Within DFT-r2SCAN, LiHoMgWN4 (Pna21) is found to have a volume of 14 Å³ per atom.

Ga3Lu (No. 221) was studied in DFT-PBEsol, where its volume equals 18 Å³ per atom. As measured, it has a volume of 18.11 Å³/atom (diffraction).

Within DFT-r2SCAN, Cu4Pd2Sr3As6 (No. 119) is found to have a volume of 19 Å³ per atom.

mercury(II) metavanadate (HgV2O6) (No. 12) was studied in r2SCAN+D4, where its volume equals 12 Å³ per atom. As measured, HgV2O6 (Pbca) has a volume of 11.81 Å³/atom (diffraction).

Sn2TlTeSe2 (No. 44) was studied in DFT-r2SCAN, where its volume equals 30 Å³ per atom.

Within DFT-r2SCAN, IrSm2LiO6 (No. 14) is found to have a volume of 12 Å³ per atom. In the lab, it shows a volume of 11.79 Å³/atom (diffraction).

Within r2SCAN+rVV10, ZnNO2F3 (No. 176) is found to have a volume of 12 Å³ per atom.

Within DFT-HSE06, alpha-GaLiGeO4 is found to have a volume of 13 Å³ per atom. Measurements on GaLiGeO4 (R-3) find a volume of 12.41 Å³/atom (diffraction).

Within DFT-r2SCAN, HgMg4CaSi (No. 123) is found to have a volume of 22 Å³ per atom.

CdCu2GeTe3S (No. 8) was studied in r2SCAN+rVV10, where its volume equals 26 Å³ per atom.

V6Ir5AlO24 (No. 35) was studied in r2SCAN+U, where its volume equals 10 Å³ per atom.

Within DFT-r2SCAN, Ag4Mn (No. 87) is found to have a volume of 17 Å³ per atom.

Mo2Ga2BiLuO12 (No. 7) was studied in r2SCAN+U, where its volume equals 12 Å³ per atom.

Within r2SCAN+rVV10, In3TlS3 (No. 58) is found to have a volume of 26 Å³ per atom.

Within DFT-r2SCAN, Ga2S3 (Imm2) is found to have a volume of 22 Å³ per atom. As measured, Ga2S3 (Cc) has a volume of 21.34 Å³/atom (294 K, diffraction).

TlMgGa4O8 (F-43m) was studied in DFT-r2SCAN, where its volume equals 11 Å³ per atom.

Within HSEsol, Sn3Ag3Ge2P6 (No. 217) is found to have a volume of 22 Å³ per atom.

PtSrPH (No. 198) was studied in r2SCAN+rVV10, where its volume equals 17 Å³ per atom.

MgAgNa3TeO6 (No. 5) was studied in DFT-r2SCAN, where its volume equals 12 Å³ per atom.

Within DFT-r2SCAN, W4YC4 (No. 87) is found to have a volume of 13 Å³ per atom.

Zr3O2 (No. 167) was studied in DFT-r2SCAN, where its volume equals 14 Å³ per atom.

Al4Be2Co (No. 63) was studied in DFT-r2SCAN, where its volume equals 13 Å³ per atom.

Within DFT-r2SCAN, TaTiCS2 (No. 62) is found to have a volume of 16 Å³ per atom.

AgGeSbSe3 (No. 9) was studied in DFT-r2SCAN, where its volume equals 27 Å³ per atom.